Within PET-OMat-S (machine-learned potential), Ga₄Sb₃As (Amm2) (under an applied pressure of 1.5 GPa) is found to have an average volume per atom of 27.6 A^3/atom. Within DFT-LDA, AlTi₂Mo (Fm-3m) is found to have an average volume per atom of 15.1 A^3/atom. NiZnSn2 (P-3m1) (at 5 GPa) was studied in DFT (PBEsol), where its average volume per atom equals 17.8 A^3/atom. Ru₂CaSrO₆ (I-42m) (ε_biax = +3% in the (001) plane, all other strains zero) was studied in DFT (PBEsol) (remark: doubtful), where its magnetization M equals 0.29 μ_B/atom. Within r2SCAN meta-GGA, Ti₇HfSi₇Ge (Pm) (+4.5% equibiaxial strain in (001)) is found to have an average volume per atom of 16.2 A^3/atom. MgCdZn2O4 (P3m1) (+2.25% biaxial strain in the (0001) plane, other dimensions held) was studied in PBE0@PBE, where its calculated direct band gap equals 2.191 eV. In experiments on unstrained AuTi3 (Pm-3n), the volume is 16.54 Å³/atom (diffraction). Within EAM (force field), beta-AuTi₃ (Pm-3n) (-0.8% equibiaxial strain in (001)) is found to have an average volume per atom of 18.2 A^3/atom. Within DFT (PBEsol), Sn₂CoFe (P2₁) is found to have a mass density of 9.528 g cm⁻³, an average nearest-neighbour interatomic distance of 2.570 Å, a cell parameter a of 4.977 Å, a unit-cell parameter b of 4.936 Å, a c lattice constant of 4.997 Å and a conventional-cell β of 90.49 deg. Al₂Sc₅P₇ (C2/m) (-1% equibiaxial strain in (010)) was studied in DFT (PBEsol), where its average volume per atom equals 17.3 A^3/atom. In₆As₅Sb (P3m1) (-1.5% equibiaxial strain in (11-20)) was studied in PBE0 (remark: doubtful: the step to a band edge, which was taken from another method's bands, may not hold here), where its calculated band-gap energy equals 0.39 eV. Within DFT-LDA, YSbTe₄ (P-6m2) (using the BiSbTe₄ cell parameters) is found to have a density of electronic states g(E) within roughly 0.2 eV on either side of the Fermi level of 0.766 states/eV per atom. PbSrZr2O6 (Amm2) was studied in HSE06@PBE, where its calculated band-gap energy equals 4.99 eV. Within MACE-MPA-0 (machine-learned potential), MgZn3O4 (P3m1) (-0.5% biaxial strain in the (11-20) plane) is found to have an average volume per atom of 12.3 A^3/atom. Pd₃Fe₂Mn (P4/mmm) was studied in PET-OMat-S (machine-learned potential), where its bulk modulus equals 123 GPa. Experimentally, MoSSe (Janus 1H monolayer, P3m1) has an optical gap of 1.75 eV (monolayer, 77 K, photoluminescence). Within PBE0, MoSSe (P63mc) (+0.8% biaxial strain in the (0001) plane) is found to have a calculated band-gap energy of 1.87 eV. wurtzite SiGe (P63mc) was studied in DFT (PBE), where its average volume per atom equals 21.9 A^3/atom. Within rVV10, GeBiSbTe₄ (R3m) (+2% equibiaxial strain in (0001)) is found to have an energy relative to the unstrained structure of 4.856 meV atom⁻¹ and a half-trace of the in-plane stress tensor (compression negative) of 1.225 GPa. SnSi₅C₆ (P3m1) (+2% uniaxial deformation along [0001]) was studied in GFN1-xTB (tight binding), where its energy relative to the unstrained structure equals 5.719 meV atom⁻¹ and its uniaxial stress (tension positive) equals 7.785 GPa. In the lab, unstrained FeCo (Pm-3m) shows a volume of 11.66 Å³/atom (diffraction). FeCo (Cmm2) (+3% equibiaxial strain in (010)) was studied in MEAM (force field), where its average volume per atom equals 11.8 A^3/atom. Ga₂Th (I4₁/amd) was studied in MACE-MPA-0 (machine-learned potential), where its wavenumber of the lowest-lying optical phonon at the Brillouin zone centre (negative if imaginary) equals 56.69 cm⁻¹. SnGeO4 (I41md) (+3% biaxial strain in the (001) plane, other dimensions held) was studied in PET-MAD-S 1.6 (machine-learned potential), where its energy relative to the unstrained structure equals 22.72 meV atom⁻¹ and its half-trace of the in-plane stress tensor (compression negative) equals 10.28 GPa. Within r2SCAN+rVV10, AlB₅N₄As₂ (P3m1) is found to have a formation energy of 0.06 eV/atom. BaSrTi₂O₆ (BST50) (I4mm) was studied in DFT (PBE), where its formation energy equals -3.11 eV/atom. Within DFT (PBEsol), B20 ruthenium monosilicide is found to have an average volume per atom of 12.9 A^3/atom.